crystal; space group; case; theory; remark; result; measured
rhombohedral Cr3Te4; R-3; with the lattice vectors of Mo3Te4; r²SCAN; -; bulk modulus K 11 GPa; Cr3Te4 (C2/m): bulk modulus 43 GPa (powder, synchrotron XRD in diamond anvil cell to 30 GPa)
Ca2In; P-62m; -; PBEsol; -; mean atomic volume 31.8 Å^3/atom; Ca2In (Pnma): volume 32.53 Å³/atom (diffraction)
orthorhombic TiV2Fe; Immm; -; r2SCAN+rVV10; -; "density of states N(E) averaged over approximately E_F ± 0.2 eV 0.554 states/eV per atom; average Fermi velocity 4.528 10⁵ m/s"; -
tetragonal Y2Ir4InGe3; P-4m2; -; mBEEF; -; density of states N(E) averaged over approximately E_F ± 0.2 eV 0.538 states/eV per atom; -
monoclinic V2OH2F2; C2/c; applied [010]–[001] shear of +3.6%; r2SCAN0; -; magnetization M 0.57 μ_B/atom; -
triclinic C9H6AuClN3PS3; P-1; -; HSE06+D3; -; mean atomic volume 14.5 Å^3/atom; volume 14.03 Å³/atom (100 K, diffraction)
hexagonal PuH3; P6_3/mmc; -; r²SCAN; -; mean atomic volume 10.4 Å^3/atom; -
trigonal Sr2CdZnO2Se2; P3m1; -; BLYP; -; mean atomic volume 23.2 Å^3/atom; -
Hf2Ir2Co2InSn; P-4m2; -; r²SCAN; -; "density of states N(E) averaged over approximately E_F ± 0.2 eV 0.249 states/eV per atom; spin polarization ratio near the Fermi energy 96.02 %; largest local magnetic moment (spin contribution) 1.534 Bohr magnetons"; -
cubic BaIn3; Pm-3m; -; r²SCAN; doubtful; average Fermi velocity 7.367 10⁵ m/s; -
γ-Fe; -; -; LDA; -; mean atomic volume 9.6 Å^3/atom; volume 11.89 Å³/atom (diffraction)
monoclinic Y2Si2O7; P2_1/m; (001) biaxial strain, ε = +2%; r²SCAN; doubtful; harmonic mean of the directional hole effective masses 4.408 m_e; -
tetragonal Ga2CS; P-4m2; with the lattice vectors of Al2CS; r²SCAN; -; "avg. NN distance r_NN 2.070 Å; average Ga-site bond length (2 nearest neighbors) 1.980 Å"; -
B3Al5As3Bi5; R3m; on the lattice of B3Al5As3Sb5; PBEsol; -; density of states N(E) averaged over approximately E_F ± 0.4 eV 0.168 states/eV per atom; -
CrB-type NbB; Cmcm; +3% biaxial strain in (010), no Poisson relaxation; r²SCAN; -; "reflectance R at λ = 589 nm 52.19 %; index of refraction n for 589 nm light 3.126; optical constant k at λ = 589 nm 3.022; index of refraction n for 193 nm light 2.032; optical constant k at λ = 193 nm 2.303"; -
orthorhombic ScKSnS4; Imma; -; r2SCAN+D3(BJ)-ATM; -; computed band gap 0.62 eV; -